At the r²SCAN+D3(BJ) level, PtZrHfS6 in No. 156 ((0001) plane strained biaxially by +2.25%) shows a strain energy per atom of 12.39 meV/atom and a mean biaxial stress (tension positive) of 4.045 GPa.

At the DFT-r2SCAN level, BeZn2S3 in P3m1 (at 1 GPa) shows a volume of 17.7 Å^3/atom.

According to DFT-PBEsol, tetragonal barium tungstate (+1.2% [110]/[001] shear strain) (remark: without LO-TO splitting) has a highest optical phonon frequency at Γ of 919 cm-1. In the lab, unstrained BaWO4 (scheelite, I41/a) shows a highest zone-centre phonon of 926 cm⁻¹ (single crystal, 300 K, Raman scattering).

According to DFT-PBEsol, RhAl (rhodium aluminide) in No. 166 has a volume of 13.1 Å^3/atom.

According to r²SCAN+rVV10, BiInCu in No. 186 has a N(E) within ~0.2 eV of E_F of 0.431 states/eV per atom.

According to DFT-HSE06, Zr4IrGa in I422 has a ΔE_f of -0.59 eV/atom.

According to DFT (LDA), AlRhRuTi in No. 216 (remark: without LO-TO splitting) has a highest optical phonon frequency at Γ of 329 cm-1.

At the vdW-DF-C09 level, BiInCdMg in No. 47 (-2.4% axial strain in the [001] direction) shows a min. optical phonon freq. at Γ (imag. as negative) of 30.69 cm-1.